## Au2 Ho1 (I4/mmm)
rev-vdW-DF2 results
a-axis length: 3.694 Å
cell length c: 8.969 Å
experiment: a = 3.677, c = 8.942 Å (diffraction)

## K2 Mo3 O10 (C2/c)
PBE0 results
a-axis length: 14.214 Å
unit-cell parameter b: 8.267 Å
cell length c: 8.819 Å
beta: 98.79 degrees

## Ba3 Gd2 P4 S16 (Pbcn)
DFT-PBEsol results
a-axis length: 18.936 Å
unit-cell parameter b: 10.214 Å
cell length c: 12.554 Å
experiment: a = 19.127, b = 10.28, c = 12.648 Å (293 K, diffraction, on the paper's own axes)

## B2 C1 Lu1 Ni2 (I4/mmm)
LAK results
a-axis length: 3.476 Å
cell length c: 10.656 Å
experiment: a = 3.464, c = 10.631 Å (diffraction)

## Na2 O3 Si1 (Cmc2<sub>1</sub>)
revTPSS results
a-axis length: 10.603 Å
unit-cell parameter b: 6.130 Å
cell length c: 4.838 Å
experiment: a = 10.43, b = 6.02, c = 4.81 Å (diffraction, on the paper's own axes)

## 1T-ZrSe2 (P-3m1)
PBE0 results
a-axis length: 3.797 Å
cell length c: 6.786 Å
experiment: a = 3.79, c = 6.18 Å (CdI2 type)

## szomolnokite (FeSO<sub>4</sub>·H<sub>2</sub>O)
PBE+D3 results
remark: D3 may have made this false
a-axis length: 6.941 Å
unit-cell parameter b: 7.711 Å
cell length c: 7.636 Å
beta: 116.05 degrees
experiment: a = 7.086, b = 7.55 Å (295 K, synchrotron powder X-ray diffraction, on the paper's own axes)

## F1 O5 Pb1 Se1 V1 (Pbca)
RPBE results
remark: it relaxed far from the starting structure
a-axis length: 8.548 Å
unit-cell parameter b: 14.271 Å
cell length c: 10.331 Å
experiment: a = 8.147, b = 13.026, c = 9.812 Å (293 K, diffraction, on the paper's own axes)

## CdCl2-type NiI2 (R-3m)
revTPSS results
remark: it relaxed far from the starting structure
a-axis length: 3.912 Å
cell length c: 25.809 Å
experiment: a = 3.895, c = 19.63 Å (CdCl2 type, X-ray diffraction)

## cubic Hf<sub>3</sub>N<sub>4</sub> (I-43d)
HSE06+D3 results
a-axis length: 6.625 Å
experiment: a = 6.701 Å (diffraction)

## rock-salt TmAs (Fm-3m)
r2SCAN+D3 results
a-axis length: 5.686 Å
experiment: a = 5.711 Å (NaCl type)

## α-ThC<sub>2</sub> (C2/c)
vdW-DF-cx results
a-axis length: 6.681 Å
unit-cell parameter b: 4.226 Å
cell length c: 6.664 Å
beta: 103.88 degrees
experiment: a = 6.691, b = 4.231, c = 6.744 Å (monoclinic C2/c, powder, on the paper's own axes)